{"formula": "Ca2Si5N8", "sg": "No. 31", "measured": "Ca2Si5N8 (monoclinic, Cc): band gap 4.96 eV (powder, diffuse reflection spectroscopy)", "xc": "HSE06", "theoretical VBM–CBM gap [eV]": 4.23}